Simulation summary

According to GGA-PBEsol, the (11-20) surface of LaYO3 [P3m1] (3.8 Å film) has a computed lowest direct band-gap energy E_dir of 3.180 eV.
According to HSE, AuBr (gold(I) bromide) [P42/ncm, no. 138] has a computed lowest direct band-gap energy E_dir of 2.520 eV.
At the HSE level, a sheet of BiSbSeTe2 [R3m] (1 layer) shows a computed lowest direct band-gap energy E_dir of 1.448 eV.
At the HSE level, the (110) ScInN2 surface [P4/mmm, no. 123] (11.3 Å slab) shows a computed lowest direct band-gap energy E_dir of 1.776 eV.
At the HSE level, a (001) surface slab of Sc2SnO5 (roughly 10 angstroms thick, using the ordered phase's crystallographic axes) shows a computed lowest direct band-gap energy E_dir of 4.997 eV.
According to GGA-PBE, Na2HCl [R-3m] has a computed lowest direct band-gap energy E_dir of 4.169 eV.
According to PBE0@PBE, Zn2PI [P3m1] has a computed lowest direct band-gap energy E_dir of 2.473 eV.
At the HSE level, InGaAs2 [Pmn21, no. 31] shows a computed lowest direct band-gap energy E_dir of 0.674 eV. Experimentally, Ga0.5In0.5As (alloy, F-43m) has a band gap of 0.81 eV.
According to HSE06@PBE, a (111) surface slab of Rb2S (rubidium sulfide) (ca. 9 Å thick, outermost rubidium exchanged for potassium) has a computed lowest direct band-gap energy E_dir of 2.926 eV.
According to GGA-PBE, Sb4Se3Te3 [Pm, no. 6] (remark: doubtful: the gap is so narrow that the bands may be crossed or inverted) has a computed lowest direct band-gap energy E_dir of 0.140 eV.
According to GGA-PBEsol, the (010) K2BiSbTe4 surface [C2/m, no. 12] (8.9 Å slab) has a computed lowest direct band-gap energy E_dir of 1.285 eV.
At the LDA (VWN) level, Bi2Te2Se [R3m, no. 160] shows a computed lowest direct band-gap energy E_dir of 0.288 eV. As measured, Bi2Te2Se (R-3m) has a band gap of 0.3 eV.
According to DFT-LDA, a freestanding sheet of SnGeSe4 [P2/m, no. 10] (thickness of 2 layers) (remark: doubtful: the gap is so narrow that the bands may be crossed or inverted) has a computed lowest direct band-gap energy E_dir of 0.321 eV.
According to HSEsol, Sc2GaAlN4 [P3m1, no. 156] has a computed lowest direct band-gap energy E_dir of 4.010 eV.
At the HSE06@PBE level, a (001)-oriented surface of CaMoO4 (calcium molybdate) [I41/a, no. 88] (13.8 Å slab) shows a computed lowest direct band-gap energy E_dir of 5.205 eV. In the lab, bulk CaMoO4 (tetragonal scheelite, I41/a) shows a band gap of 4.5 eV (single crystal, optical absorption).
At the HSE level, the (010) surface of Na3In2CoO6 [C2/m] (9.4 Å film) shows a computed lowest direct band-gap energy E_dir of 2.924 eV.
According to HSE, WS2 (tungsten disulfide) [P63/mmc, no. 194] has a computed lowest direct band-gap energy E_dir of 2.345 eV. When it is measured, the smallest direct gap is 1.97 eV (roughly, as the A exciton's energy, at an unstated temperature, by spectroscopic ellipsometry, on exfoliated multilayer flakes).
According to PBE0@PBE, MgPb3I8 [P2/m, no. 10] has a computed lowest direct band-gap energy E_dir of 3.892 eV.
At the HSE06@PBE level, the (11-20) CdZnSSe surface [R3m, no. 160] (10.0 Å slab) shows a computed lowest direct band-gap energy E_dir of 2.492 eV. Experiment gives Cd0.5Zn0.5S0.5Se0.5 (wurtzite, P63mc) a band gap of 2.45 eV (film, 300 K, optical transmission).
According to GGA-PBE, the (100) CSi3 surface [Fmm2, no. 42] (8.5 Å slab) has a computed lowest direct band-gap energy E_dir of 0.600 eV.
At the PBE0@PBE level, the (11-20) MgZnTe2 surface [R3m, no. 160] (8.8 Å slab) shows a computed lowest direct band-gap energy E_dir of 3.631 eV.
According to HSE06@PBE, the (010) surface of SnSiO4 [P21/c] (9.1 Å film) has a computed lowest direct band-gap energy E_dir of 3.733 eV.
At the DFT-LDA level, GeSb2Se4 [R3m, no. 160] (remark: doubtful) shows a computed lowest direct band-gap energy E_dir of 0.391 eV.
At the HSE06@PBE level, the (0001) β-germanium nitride surface [P63/m, no. 176] (4.6 Å slab) shows a computed lowest direct band-gap energy E_dir of 1.614 eV.